Simulation summary

| compound | symmetry | system | lab value | theory | average volume per atom [Å3/atom] |
|---|---|---|---|---|---|
| BaZrO2Se | P4/mmm | at 5 GPa | - | r2SCAN | 18.9 |
| Mn5O14Tl3 | P31m | - | - | PBE+U | 15.3 |
| ordered MgSe0.25Te0.75 | I-42m | - | - | r2SCAN | 31.7 |
| SiZrO4 | R-3m | - | SiZrO4 (I41/amd): volume = 10.86 Å³/atom (diffraction) | PBEsol | 9.4 |